{"formula": "CaZnAsI", "sg": "R-3m", "case": "strained +3.6% in shear between [1-100] and [0001]", "xc": "HSE06+D3(BJ)", "calculated smallest valence-to-conduction band gap at the same k-point [eV]": 1.542}
{"formula": "strontium orthogermanate (Sr2GeO4)", "sg": "Fddd", "case": "under uniaxial strain of +1.6% in the [100] direction", "xc": "rigid-ion Morse (force field)", "atomic volume [Å³ per atom]": 16.8}
{"formula": "ZrNbSe3Te", "sg": "Pm", "case": "-3% equibiaxial strain in (001)", "xc": "DFT (r2SCAN)", "DOS within ~0.4 eV of EF [states/eV per atom]": 0.459}
{"formula": "Ba3SSe2", "sg": "P-3m1", "case": "+2% equibiaxial strain in (11-20)", "xc": "PBEsol0", "calculated band gap [eV]": 3.41}
{"formula": "CuFeBi", "sg": "P4/nmm", "case": "+1.6% uniaxial strain along [001], other dimensions held", "xc": "vdW-DF-C09", "total magnetic moment per atom [μB/atom]": 0.81}
{"formula": "Cd4Sn3S2Te5", "sg": "Cm", "xc": "DFT (PBEsol)", "enthalpy of formation [eV per atom]": -0.31}
{"formula": "ZrSn3Se8", "sg": "P-3m1", "case": "strained +1.12% in shear between [11-20] and [0001]", "xc": "PBEsol0", "calculated band gap [eV]": 1.53}
{"formula": "PrNi5", "sg": "P6/mmm", "xc": "PBEsol+SOC", "remark": "doubtful: the cells may differ in a second way, such as a distortion that only some of them made, so their differences needn't come from the stated change", "DOS within ~0.2 eV of EF [states/eV per atom]": 2.808}
{"formula": "In5PAs4", "sg": "Imm2", "xc": "DFT (PBEsol)", "remark": "without LO-TO splitting", "highest-frequency Γ mode without LO–TO splitting [cm⁻¹]": 307}
{"formula": "zinc telluride (ZnTe)", "sg": "P6422", "case": "-1.2% equibiaxial strain in (11-20)", "xc": "HLE17", "me* [m_e]": 0.09, "expt.": "unstrained ZnTe (F-43m): electron mass = 0.13 m_e"}
{"formula": "C2H4N2Se2", "sg": "P21/c", "case": "at a pressure of 0.5 GPa", "xc": "HSE06+D3", "me* [m_e]": 1.13}
{"formula": "La2Pt5Si2", "sg": "P4/mmm", "case": "constrained to the Y2Pt5Si2 lattice", "xc": "DFT (PBEsol)", "G_Hill [GPa]": 57.25, "Young's modulus (Voigt–Reuss–Hill average) [GPa]": 157.8, "C11 [GPa]": 273.3, "C12 [GPa]": 167.6, "C13 [GPa]": 191.9, "C33 [GPa]": 307.4}
{"formula": "C4H7BrINTe2", "sg": "Cc", "case": "under uniaxial strain of +2% in the [001] direction", "xc": "hybrid DFT (HSE06)", "atomic volume [Å³ per atom]": 18.8}
{"formula": "Ga7NP6", "sg": "I-4m2", "xc": "PET-MAD-S 1.6+D3(BJ) (machine-learned potential)", "minimum optical phonon frequency ω_min at the Γ point (imaginary modes negative) [cm⁻¹]": 63.48}
{"formula": "Zn7Al3", "sg": "C2/m", "xc": "hybrid DFT (HSE06)", "atomic volume [Å³ per atom]": 15.7}
{"formula": "NaLaZr2O6", "sg": "R3", "case": "ε = -2.25% along [1-100], all other strain components zero", "xc": "DFT (r2SCAN)", "strain energy Es [meV atom⁻¹]": 6.211, "longitudinal stress in uniaxial tension (+) or compression (−) [GPa]": -6.267}